{"formula": "CsCl-type MgPd", "sg": "Pm-3m", "xc": "PBE", "DOS within ~0.2 eV of EF [states/eV per atom]": 0.458, "average Fermi velocity [10⁵ m/s]": 7.892}
{"formula": "Y2ScGaN4", "sg": "R-3m", "case": "uniaxial strain ∥ [1-100]: -3%", "xc": "r2SCAN", "length of lattice vector a [Å]": 3.252, "lattice parameter c [Å]": 31.85, "mass per unit volume [g cm⁻³]": 5.817, "average nearest-neighbour interatomic distance [Å]": 2.194, "minimum first-shell coordination distance d_min of Y [Å]": 2.318, "longest Y–neighbour distance in the first coordination sphere [Å]": 2.403}
{"formula": "MnFeNi6", "sg": "P4/mmm", "case": "-1.2% biaxial strain in the (001) plane", "xc": "MEAM (force field)", "cell volume per atom [A^3/atom]": 11.2}
{"formula": "Mo2SSe3", "sg": "P3m1", "case": "ε_biax = +1.5% in the (0001) plane, all other strains zero", "xc": "MS2", "calculated direct gap Eg,dir [eV]": 1.009}
{"formula": "Mn5Pd5B2", "sg": "I-4", "xc": "PBE", "net magnetic moment μ [Bohr magnetons per atom]": 0.00}
{"formula": "PtSSe", "sg": "P21/m", "xc": "LDA", "bulk elastic modulus [GPa]": 75}
{"formula": "Ga2PAs", "sg": "Cmm2", "case": "-2% uniaxial strain along [100]", "xc": "GFN1-xTB (tight binding)", "cell volume per atom [A^3/atom]": 23.0}
{"formula": "SnSi5Ge6", "sg": "Cm", "case": "uniaxial strain ∥ [100]: +2.4%", "xc": "vdW-DF-cx", "remark": "doubtful: the gap is so narrow that the bands may be crossed or inverted", "calculated electronic band gap [eV]": 0.12}
{"formula": "Zn4SSe2Te", "sg": "P3m1", "case": "+1.6% biaxial strain in the (0001) plane", "xc": "PBEsol+D3(BJ)", "calculated electronic band gap [eV]": 0.48}
{"formula": "SrSc2PbO6", "sg": "P4/mmm", "xc": "PBEsol", "DOS within ~0.2 eV of EF [states/eV per atom]": 0.972}
{"formula": "Fe4Co3Pd", "sg": "Cmmm", "xc": "PBE", "cell volume per atom [A^3/atom]": 12.2}
{"formula": "BiSbSe3", "sg": "R3m", "case": "pressure: 8 GPa", "xc": "r2SCAN", "cell volume per atom [A^3/atom]": 23.8}
{"formula": "VP2", "sg": "C2/m", "xc": "rVV10", "remark": "doubtful", "DOS within ~0.2 eV of EF [states/eV per atom]": 0.155}
{"formula": "CdS", "sg": "P63mc", "case": "(10-10) in-plane biaxial strain of +0.5%", "xc": "PBEsol", "electron effective mass [mₑ]": 0.11, "experimental value": "unstrained CdS (phase not stated): electron mass 0.21 m_e (averaged effective mass)"}
{"formula": "PbSiO3", "sg": "Pm-3m", "case": "+6.75% [001]/[110] shear strain", "xc": "PBE", "calculated electronic band gap [eV]": 1.45}
{"formula": "schuetteite (Hg3SO6)", "sg": "P3121", "case": "(0001) in-plane biaxial strain of +1.2%", "xc": "PET-OMat-S+D3(BJ) (machine-learned potential)", "cell volume per atom [A^3/atom]": 15.2, "experimental value": "unstrained Hg3SO6 (P31): volume 14.37 Å³/atom (diffraction)"}